{"compound": "ordered Si0.5Ge0.4Sn0.1", "space_group": "Imm2, #44", "system": "at 2 GPa", "method": "r2SCAN", "calculated min. direct gap [eV]": 0.198}
{"compound": "LiTaO2", "space_group": "P6_3/mmc, #194", "method": "PBEsol", "calculated min. direct gap [eV]": 1.916}
{"compound": "Ba4Zr3TiO12", "space_group": "P4/mmm, #123", "system": "at 2 GPa", "method": "HSE06", "calculated min. direct gap [eV]": 3.411}
{"compound": "double perovskite Ca2LaNbO6", "system": "+1% uniaxial strain along [001]", "method": "HSE06", "calculated min. direct gap [eV]": 5.069}
{"compound": "Li2GeO3", "space_group": "Cmc2_1, #36", "expt.": "optical gap 6.0 eV", "method": "HSE06@PBE", "calculated min. direct gap [eV]": 5.599}
{"compound": "CaSnCl4", "space_group": "C2/m, #12", "system": "on the lattice of CaSnBr4", "method": "HSE06", "calculated min. direct gap [eV]": 4.124, "hole conductivity effective mass (directional harmonic mean) [m_0]": 1.493}
{"compound": "C2Cl6Zn", "space_group": "P2_1/c, #14", "system": "at 2 GPa", "method": "HSE12", "calculated min. direct gap [eV]": 5.227}
{"compound": "NaGaTe2", "space_group": "P-4m2, #115", "system": "-1% biaxial strain in the (001) plane", "method": "HSE06", "calculated min. direct gap [eV]": 1.244, "median ħω of optical transitions [eV]": 5.404, "E(ε) − E(0) [meV/atom]": 1.225, "average in-plane normal stress (+ tensile, − compressive) [GPa]": -0.528}
{"compound": "C3H3N7O3", "space_group": "P-1, #2", "system": "-1.6% biaxial strain in the (100) plane", "method": "CAM-B3LYP", "calculated min. direct gap [eV]": 7.476}
{"compound": "Sc5AgS8", "space_group": "F-43m, #216", "system": "+1% biaxial strain in the (111) plane, other dimensions held", "method": "SCAN+rVV10", "calculated min. direct gap [eV]": 1.750}
{"compound": "cooperite (PtS)", "system": "+1.5% biaxial strain in the (001) plane, other dimensions held", "expt.": "unstrained PtS (P42/mmc): band gap 0.64 eV (thermal gap)", "method": "LDA", "calculated min. direct gap [eV]": 0.251}
{"compound": "BiO2", "space_group": "C2/c, #15", "expt.": "optical gap 2.0 eV (monoclinic, powder, UV-Vis diffuse reflectance)", "method": "M06-HF", "calculated min. direct gap [eV]": 7.996}
{"compound": "Ba3SiO", "space_group": "Imma, #74", "method": "HSE06", "calculated min. direct gap [eV]": 0.374, "hole conductivity effective mass (directional harmonic mean) [m_0]": 0.215}
{"compound": "C4H2N4S4", "space_group": "C2/c, #15", "method": "r²SCAN+D3(BJ)-ATM", "calculated min. direct gap [eV]": 3.516}
{"compound": "HfZrSn2S8", "space_group": "P2/m, #10", "system": "+6.75% shear strain between [100] and [010]", "method": "HSE06+D3", "calculated min. direct gap [eV]": 1.646, "E(ε) − E(0) [meV/atom]": 13.47, "shear stress [GPa]": 2.732}
{"compound": "C26H12Se8", "space_group": "P-1", "method": "rVV10", "calculated min. direct gap [eV]": 1.556}
{"compound": "GeSnO4", "space_group": "C2", "system": "at 7.5 GPa", "method": "GW (G₀W₀@PBE)", "calculated min. direct gap [eV]": 3.142}
{"compound": "C20H19NO4", "space_group": "P-1, #2", "method": "r²SCAN+D3(BJ)", "calculated min. direct gap [eV]": 2.092}
{"compound": "ordered Sn0.625Ge0.375O", "space_group": "P4mm, #99", "system": "+2.4% biaxial strain in the (001) plane", "method": "HSE06@PBE", "calculated min. direct gap [eV]": 1.976}
{"compound": "In4Al3P5As2", "space_group": "R3m", "system": "+1% uniaxial strain along [11-20]", "method": "HSE06", "calculated min. direct gap [eV]": 1.700, "E(ε) − E(0) [meV/atom]": 0.777, "σ (uniaxial, tension positive) [GPa]": 1.037}
{"compound": "BaSrAl4S8", "space_group": "C222, #21", "system": "-2% biaxial strain in the (100) plane", "method": "TPSSh", "calculated min. direct gap [eV]": 4.743}
{"compound": "BaSrAg2P2", "space_group": "P-3m1, #164", "method": "HSE06", "calculated min. direct gap [eV]": 1.030}
{"compound": "ScGa2AlN4", "space_group": "I-4", "method": "r2SCAN", "calculated min. direct gap [eV]": 3.620}
{"compound": "LaCuOSe", "space_group": "P4/nmm, #129", "expt.": "band gap 2.8 eV (direct)", "method": "GW (G₀W₀@HSE06)", "calculated min. direct gap [eV]": 2.744}